DFT results

Au5Sn [R32], Pb substituting for Au (next to 9 Au and 3 Sn), 1 in 20 | HSE06 hybrid DFT (remark: doubtful) | density of states within about 0.4 eV of the Fermi level: 0.241 states/eV per atom
MnZnCa3O6 [R-3c, rhombohedral] | AM05 (remark: not the ground state) | largest spin moment on one atom: 2.385 μB; vs lab value: ordered moment 2.36 μB (for Mn, at 5 K, by neutron diffraction, on a powder)
GaSrN(110) surface [P4/nmm, tetragonal], 10.7 Å thick film | vdW-DF2 (remark: doubtful: it includes the strain energy of another functional's geometry) | surface energy: 0.44 J/m2
ordered Cd0.75Zn0.25O [Pmn2_1, orthorhombic], Hg substituting for Zn (Hg(Zn)), on 1 of 4 sublattice sites | r2SCAN meta-GGA (remark: doubtful: it includes the strain energy of another functional's geometry) | substitution energy: 2.97 eV